Computed values

Q: What does HSE06+D3(BJ) give for orthorhombic CuGeO3 (remark: not the ground state)?
A: The theoretical energy band gap is 3.41 eV.
When it is measured, the optical gap is 3.5 eV (roughly, at an unstated temperature, from the absorption edge).

Q: What does r2SCAN+D3(BJ) give for rhombohedral yttrium molybdenum oxide Y6MoO12 [R-3, #148] (+1.5% uniaxial strain along [11-20])?
A: The ε_∞ (isotropic average) is 4.455 and the mean long-wavelength refractive index is 2.111.

Q: What does r2SCAN meta-GGA give for tetragonal CuLa2LiO2S2 [P-4m2, #115]?
A: The mean atomic volume is 17.1 Å3/atom.

Q: What does PET-OMat-S (machine-learned potential) give for tetragonal intermetallic Zr2RuZn2 [I4/mmm, #139] (remark: without LO-TO splitting)?
A: The top zone-centre optical mode is 230 cm^-1.

Task: estimate the HSE06 hybrid DFT result for tetragonal intermetallic AuLiCu2 [P4/mmm, #123].
Answer: theoretical energy band gap 0.00 eV

Q: What does HSE06 hybrid DFT give for orthorhombic intermetallic CrAu5 [Cmmm, #65] (-0.75% biaxial strain in the (001) plane)?
A: The near-Fermi-level density of states (DOS, window half-width ≈ 0.4 eV) is 0.217 states/eV per atom and the largest local spin magnetic moment μ_spin is 4.119 Bohr magnetons.

Task: estimate the DFT-LDA result for rhombohedral BN (+2% biaxial strain in the (0001) plane).
Answer: energy difference ΔE with respect to the unstrained lattice 22.33 meV atom⁻¹ and ⟨σ_∥⟩ (tension positive) 21.32 GPa

Task: estimate the SevenNet-l3i5 (machine-learned potential) result for Zr2GeN [P63/mmc].
Answer: incompressibility 182 GPa

Q: What does r2SCAN+SOC give for orthorhombic MgCa2AsSb [Cmc21, #36]?
A: The theoretical energy band gap is 1.29 eV.

Task: estimate the PET-MAD-S 1.6 (machine-learned potential) result for monoclinic potassium scandium bismuth telluride K2ScBiTe4 [P2/m, #10].
Answer: formation enthalpy -1.12 eV/atom

Q: What does MACE-MPA-0 (machine-learned potential) give for orthorhombic titanium indium nitride Ti3InN [Cmmm, #65]?
A: The formation enthalpy is -0.87 eV/atom.

Task: estimate the MACE-MPA-0 (machine-learned potential) result for perovskite SrGeO3 (at 10 GPa).
Answer: mean atomic volume 10.8 Å3/atom
In experiments on SrGeO3 (C2/c) at ambient pressure, the volume is 15.91 Å³/atom (293 K, diffraction).